DFT results

Task: estimate the PBE+D3(BJ) result for γ-P3N5 (Imm2) (-3.6% biaxial strain in the (001) plane).
Answer: m$_h$* (harmonic average over directions) 0.931 mₑ

Task: estimate the DFT (r2SCAN) result for CoCu$_3$ (#194).
Answer: volume 11.5 A^3/atom

Task: estimate the DFT (PBEsol) result for W3Mn3Pt2 (P-6m2).
Answer: lattice parameter a 5.470 angstrom, cell length c 4.237 angstrom, crystallographic density D$_x$ 16.74 g/cm^3, mean nearest-neighbour distance 2.587 angstrom, shortest Mn–neighbor distance in the first coordination shell 2.512 angstrom and longest Mn–X distance (X = first-shell neighbor) 2.958 angstrom

Q: What does hybrid DFT (HSE06) give for a free-standing 2D crystal of SnGeRhVTe$_6$ (+2.4% in-plane biaxial strain) (remark: doubtful)?
A: The ionization energy is 5.50 eV.

Q: What does DFT (PBEsol) give for B1 CsI?
A: The m$_h$* (harmonic average over directions) is 1.129 mₑ.

Task: estimate the DFT (PBE) result for Cu$_7$Zn (#10).
Answer: mean bond length between the Zn site and its 12 nearest neighbours 2.598 angstrom

Q: What does GFN1-xTB (tight binding) give for Ru9Rh (P-6m2)?
A: The volume is 14.1 A^3/atom.

Task: estimate the rSCAN result for 3R-MoS$_2$.
Answer: calculated direct band gap 1.841 eV

As measured, TaS2 (2H, P63/mmc) has a highest zone-centre phonon of 400 cm⁻¹ (Raman spectroscopy).
Q: What does vdW-DF2 give for TaS$_2$ (#166) (remark: without LO-TO splitting)?
A: The ω$_{max}$(Γ) is 342 cm^-1.

Task: estimate the DFT (r2SCAN) result for SnGe (Imm2) (+1% uniaxial strain along [010]).
Answer: DOS within ~0.2 eV of E$_F$ 0.057 states/eV per atom, strain energy 0.693 meV/atom and σ$_{uniaxial}$ (tensile > 0) 0.858 GPa

Task: estimate the PBE+D3(BJ) result for ordered InSbSe$_{1.5}$Te$_{1.5}$ (#160).
Answer: formation enthalpy -0.30 eV per atom

Experimentally, AgSbSe2 (Fm-3m) at ambient pressure has a band gap of 0.58 eV (298 K).
Task: estimate the hybrid DFT (HSE06) result for AgSbSe$_2$ (#156) (under an applied pressure of 2 GPa).
Answer: calculated bandgap energy 0.58 eV

Q: What does DFT (r2SCAN) give for AlTiGeN (P-6m2) (at 6 GPa)?
A: The DOS within ~0.2 eV of E$_F$ is 0.262 states/eV per atom.

Q: What does DFT (PBEsol) give for Ti4Nb4Si5Ge3 (Pm) (+0.75% uniaxial strain along [100])?
A: The longest Ge–X distance (X = first-shell neighbor) is 3.099 angstrom and the average strain perpendicular to the loading direction is -0.303 %.

Task: estimate the DFT (PBE) result for Pb$_2$SiN$_2$Cl$_2$ (#12) (remark: doubtful).
Answer: volume 23.1 A^3/atom

Measurements on unstrained KTaO3 (cubic perovskite, Pm-3m) find a highest zone-centre phonon of 838 cm⁻¹ (232 K, infrared reflectance).
Q: What does DFT (r2SCAN) give for KTaO$_3$ (#221) (+1.6% (111) biaxial strain) (remark: without LO-TO splitting)?
A: The ω$_{max}$(Γ) is 518 cm^-1.

As measured, SiC (F-43m) has a volume of 10.35 Å³/atom (diffraction).
Task: estimate the MACE-MPA-0+D3(BJ) (machine-learned potential) result for 3C-SiC (#216).
Answer: volume 10.3 A^3/atom

Task: estimate the DFT (PBEsol) result for RhCu (P-6m2) (-2% biaxial strain in the (0001) plane).
Answer: volume 12.4 A^3/atom

Q: What does DFT (r2SCAN) give for a free-standing 2D crystal of GeSb$_2$Se$_4$ (remark: doubtful)?
A: The ionization energy is 4.94 eV.

Q: What does DFT (r2SCAN) give for ordered ZnIn$_{0.5}$Al$_{1.5}$O$_4$ (#166) (under an applied pressure of 12 GPa)?
A: The lattice parameter a is 5.669 angstrom, the cell length c is 14.61 angstrom, the crystallographic density D$_x$ is 5.567 g/cm^3, the mean nearest-neighbour distance is 1.911 angstrom, the shortest Zn–neighbor distance in the first coordination shell is 1.934 angstrom and the longest Zn–X distance (X = first-shell neighbor) is 1.982 angstrom.

Q: What does r2SCAN+rVV10 give for AlB$_2$N$_2$P (#38)?
A: The volume is 12.9 A^3/atom.

Q: What does LAK give for Hg$_6$SSe$_2$Te$_3$ (#156)?
A: The volume is 34.0 A^3/atom.

Q: What does PBE+U give for Mg2Mn2Nb2O9 (P-3c1)?
A: The largest on-site spin moment is 4.590 μB.

Q: What does DFT (PBEsol) give for IrAl$_2$ (#225)?
A: The frequency of the lowest Γ-point optical mode (negative values denote imaginary frequencies) is 246.1 cm^-1.